| Formula | Space group | Case | Method | Remark | Result | observed |
|---|---|---|---|---|---|---|
| CuBiOTe | No. 129 | (001) biaxial strain, ε = -0.5% | r2SCAN | - | lattice constant a 4.010 Å; lattice constant c 9.691 Å; density 8.868 g/cm³; mean distance to the nearest neighbour 2.499 Å; shortest distance from Bi to its first shell of neighbours 2.351 Å; longest distance from Bi to its first shell of neighbours 2.351 Å | unstrained CuBiOTe (P4/nmm): a = 4.035, c = 9.516 Å (polycrystal, X-ray diffraction) |
| zinc-blende ZnTe | - | (001) biaxial strain, ε = +1% | MACE-MPA-0 (machine-learned potential) | - | energy relative to the unstrained cell 1.006 meV/atom; mean in-plane stress, positive in tension 0.534 GPa | - |
| PbMoSe4 | No. 156 | fixed SnMoSe4 cell | rev-vdW-DF2 | - | density of states within about 0.2 eV of the Fermi level 0.736 states/eV per atom | - |
| Ti2ZrNbSi4 | No. 6 | - | PET-OMat-S (machine-learned potential) | - | energy of formation -0.76 eV per atom | - |
| BaPbHf2O6 | P4/mmm | at 5 GPa | PBEsol | - | volume 13.8 Å³ per atom | - |
| rhombohedral Bi2Se3 | No. 166 | - | r2SCAN+rVV10 | - | calculated band gap 0.39 eV | band gap = 0.2 eV (trigonal layered, optical measurement) |
| monoclinic InGaO3 | - | (010) biaxial strain, ε = +1.5% | PBEsol | - | mean electron mass 0.20 electron masses | - |
| AuBr | No. 141 | - | HSE06 | - | calculated band gap 2.70 eV | - |
| ordered Cd0.8Hg0.2Te | No. 44 | - | Stillinger-Weber (force field) | - | volume 33.9 Å³ per atom | - |
| ordered Sc0.5In0.5N | No. 156 | - | AM05 | doubtful | hole mass (harmonic mean over directions) 0.555 m_e | - |
| ordered W0.5Mo0.5Se2 | No. 51 | (100) biaxial strain, ε = +2% | MACE-MPA-0+D3(BJ) (machine-learned potential) | - | energy relative to the unstrained cell 11.49 meV/atom; mean in-plane stress, positive in tension 4.358 GPa | - |
| GeSi3C3Sn | No. 156 | -0.5% [1-100] uniaxial strain | PBEsol | - | density of states within about 0.2 eV of the Fermi level 0.178 states/eV per atom | - |
| Sb2AsPO10 | No. 5 | -1.5% [001] uniaxial strain | PBE | - | mean electron mass 0.54 electron masses | - |
| cubic MoC | - | - | SevenNet-0 (machine-learned potential) | - | bulk modulus 356 GPa | - |
| GaN | No. 194 | - | HSE06@PBE | - | calculated band gap 2.46 eV | GaN (wurtzite, P63mc): band gap = 3.44 eV (300 K) |
| In2Fe4O9 | No. 55 | - | r2SCAN | - | largest spin moment on one atom 4.080 μB | - |
| CoGe2 | No. 64 | (001) biaxial strain, ε = -0.5% | AM05 | - | density of states within about 0.4 eV of the Fermi level 0.410 states/eV per atom | - |
| SnSi4C5 | P3m1 | - | GW (G₀W₀@PBE) | - | calculated band gap 1.33 eV | - |
| B3 ZnO | - | - | PET-MAD-S 1.6+D3(BJ) (machine-learned potential) | - | volume 11.7 Å³ per atom | ZnO (P63mc): volume = 11.90 Å³/atom (293 K, diffraction) |
| cinnabar HgTe | No. 152 | under an applied pressure of 3 GPa | MACE-MPA-0 (machine-learned potential) | without LO-TO splitting | top optical phonon 163 cm⁻¹ | HgTe (zinc blende, F-43m): highest zone-centre phonon = 116 cm⁻¹ (film, 1.5 K, resonant Raman scattering) |
| RbFeSn3O8 | No. 8 | - | PBE+U | - | lattice constant a 14.94 Å; lattice constant b 3.217 Å; lattice constant c 10.58 Å; β of the conventional cell 134.5 ° | - |
| La2Ni3Si6 | Cmcm | - | PBE | - | largest spin moment on one atom 0.000 μB | - |
| YSc2InN4 | No. 139 | - | PBEsol | - | calculated smallest direct gap 0.613 eV | - |
| Si5GeSb8 | Pm | - | LDA | - | density of states within about 0.4 eV of the Fermi level 0.315 states/eV per atom | - |
| w-BN | No. 186 | -1.5% [0001] uniaxial strain | HSE06@PBE | - | calculated band gap 6.60 eV | unstrained BN (hexagonal, P63/mmc): band gap = 6.4 eV (approximate) |
| NaCl-type TlBr | - | fixed TlCl cell | AM05 | - | shear modulus (Hill average) 9.28 GPa; Young's modulus (Hill average) 25.63 GPa; elastic constant C11 84.74 GPa; elastic constant C12 11.46 GPa; elastic constant C44 1.76 GPa | unstrained TlBr (Pm-3m): shear modulus = 8.7 GPa, Young's modulus = 24 GPa |
| AgCuAl6 | No. 123 | (001) biaxial strain, ε = +0.8% | EAM (force field) | - | energy relative to the unstrained cell 0.727 meV/atom; mean in-plane stress, positive in tension 0.882 GPa | - |
| TiSi | No. 65 | sheared by +1.12% between the [010] and [001] axes | LDA | without LO-TO splitting | top optical phonon 371 cm⁻¹ | - |
| Tl2InSbS4 | No. 112 | - | PBE0 | - | calculated band gap 2.40 eV | - |
| Sr3VSnO7 | No. 107 | - | PBE+U | - | net moment 0.00 μB per atom | - |
| MgGa2C2 | No. 187 | - | PET-OMat-S (machine-learned potential) | - | volume 13.9 Å³ per atom | - |
| AuIn | No. 65 | - | PBE+D3 | - | density of states within about 0.2 eV of the Fermi level 0.352 states/eV per atom; energy relative to the P4/mmm structure -9.99 meV/atom | - |